Computed values

crystal  symmetry  system  theory  remark  result  expt.
rock-salt TiN  Fm-3m  Hf substituting for Ti, 1 in 16  PBE  -  a 4.272 Å; mean distance between the dopant and its 6 nearest neighbours 2.169 Å; relative change in mean atomic volume 1.647 %  -
ZnWO4  P2/c  -  PBEsol  -  a 4.671 Å; b-axis length 5.718 Å; c-axis lattice parameter 4.927 Å  a = 4.684, b = 5.71, c = 4.922 Å (monoclinic wolframite, powder, diffraction, on the paper's own axes)
NaPt3B  P6/mmm  neutral B interstitial, 30-atom cell  r2SCAN  -  electronic DOS in a window of about ±0.4 eV centered on the Fermi energy 0.241 states/eV per atom  -
Bi1 In1  P4/nmm  -  PBEsol  -  mean atomic volume 29.1 Å^3/atom  volume = 29.88 Å³/atom (diffraction)
As1 I3  -  Cd substitutional on As in a sheet, 1 out of 8  SevenNet-0 (machine-learned potential)  -  ΔE_sub -1.24 eV  -
ordered GaTe0.25Se0.75  P3m1  neutral Te vacancy, 32-atom supercell  PBE+D3(BJ)  -  mean radial displacement of the defect's first coordination shell (positive outward) -0.314 Å; largest host-atom relaxation distance 0.335 Å  -
CuO  P42/mmc  (101) surface, 7.7 Å film  PBE+D3(BJ)  -  electron work function 5.43 eV  CuO (C2/c): work function = 5.34 eV (photoemission)
ordered W0.25Mo0.75N  P-6m2  neutral Mo vacancy (site 2 of 2), 32-atom supercell  PBE  -  mean radial displacement of the defect's first coordination shell (positive outward) 0.003 Å; largest host-atom relaxation distance 0.103 Å  -
Bi2 Ge1 Te4  R-3m  neutral Bi-on-Ge antisite, pure-element reservoirs, 28-atom supercell  PET-MAD-S 1.6 (machine-learned potential)  doubtful: it includes the strain energy of another functional's geometry  E_form -0.30 eV  -
O4 Si1 Ti1  F-43m  -  PBEsol  -  computed max. energy gap near EF 4.002 eV; computed HOMO-LUMO gap 4.002 eV  -
I1 Tl1  Fm-3m  (001) face, 14.2 Å slab  PBE  -  computed minimum direct energy gap 2.498 eV  bulk I1 Tl1 (Cmcm): band gap = 2.79 eV
Cl1 Cs1 I1 Tl1  P4mm  (110) face, 13.7 Å slab  r2SCAN+D3(BJ)  -  E_vac − E_VBM 5.18 eV  -
ε-InSe  P-6m2  -  PBE+D3(BJ)  -  computed minimum direct energy gap 0.281 eV  band gap = 1.31 eV (4 K, near-band-edge photoluminescence peak)
HfZrGe2O8  I-4  -  PBEsol  -  electron effective mass m* 0.83 m_e  -
GaB2Al3N6  P31m  -  HSE06@PBE  -  computed max. energy gap near EF 5.276 eV; computed HOMO-LUMO gap 5.276 eV  -
MgSiO3  C2/m  Ag substituting for Mg, 1 in 6  r2SCAN  -  total spin magnetic moment of the cell 1 Bohr magnetons; highest spin magnetic moment among all atomic sites 0.390 Bohr magnetons  -
ordered AgCl0.6I0.4  Immm  -  GFN1-xTB (tight binding)  -  mean atomic volume 24.6 Å^3/atom  -
In1 O4 Ta1  -  film, in (001) orientation,, ~8 Å thick, outermost O replaced by Te  HSE06@PBE  -  EA 4.29 eV  -
H1 Mo1 N1 Ti1  R3m  -  LDA  -  electronic DOS in a window of about ±0.2 eV centered on the Fermi energy 0.466 states/eV per atom; mean Fermi velocity ⟨vF⟩ 3.630 10⁵ m/s  -
Ag1 Li1 Mg2  Fm-3m  (110) face, 7.1 Å slab  PBEsol  doubtful: it includes the strain energy of another functional's geometry  surface energy σ 0.96 J/m2  -
Ti3Cr2N5  C2/m  (100) surface, 12.6 Å film  PBEsol  -  electronic DOS in a window of about ±0.2 eV centered on the Fermi energy 0.484 states/eV per atom; spin polarisation of the electronic states near the Fermi level 13.65 %; highest spin magnetic moment among all atomic sites 1.921 Bohr magnetons  -
Al2 Cu3 Pt5  C2/m  -  WC  -  electronic DOS in a window of about ±0.4 eV centered on the Fermi energy 0.487 states/eV per atom  -
C1 Si4  C2/m  (010) face, 5.2 Å slab  PBE  -  electronic DOS in a window of about ±0.2 eV centered on the Fermi energy 0.285 states/eV per atom  -
MgCdZn3S5  R3m  (11-20) surface, 3.8 Å film  r2SCAN  doubtful: it includes the strain energy of another functional's geometry  surface energy σ 0.41 J/m2  -
Pb2GeSiO8  C2/m  -  r2SCAN  -  electron effective mass m* 0.16 m_e  -
ε-HfH2  I4/mmm  -  optB88-vdW  -  electronic DOS in a window of about ±0.4 eV centered on the Fermi energy 0.205 states/eV per atom  -
Al2 C4 Ta3 Ti3  P-3m1  neutral C vacancy (site 1 of 2), pure-element reservoirs, 48-atom supercell  PBE  doubtful: it includes the strain energy of another functional's geometry  E_form 2.61 eV  -
C1 Ti1  Immm  -  PBE  -  mean atomic volume 10.2 Å^3/atom  C1 Ti1 (Fm-3m): volume = 10.13 Å³/atom (diffraction)
MnFeAl2Sn2  P-4m2  (001) surface, 6.0 Å film  PET-OMat-S (machine-learned potential)  -  surface energy σ 0.68 J/m2  -
chalcopyrite CuGaTe2  -  -  PBEsol  doubtful: the gap is so narrow that the bands may be crossed or inverted  computed bandgap 0.14 eV  band gap = 1.18 eV (chalcopyrite)
rock-salt SrS  Fm-3m  (110) surface, 12.9 Å film  PBE  -  computed bandgap 2.21 eV  bulk SrS (face-centred cubic, Fm-3m): band gap = 4.3 eV
Bi1 Cs1 F6  R-3  (11-20) face, 4.0 Å slab  PBEsol  -  surface energy σ 0.08 J/m2  -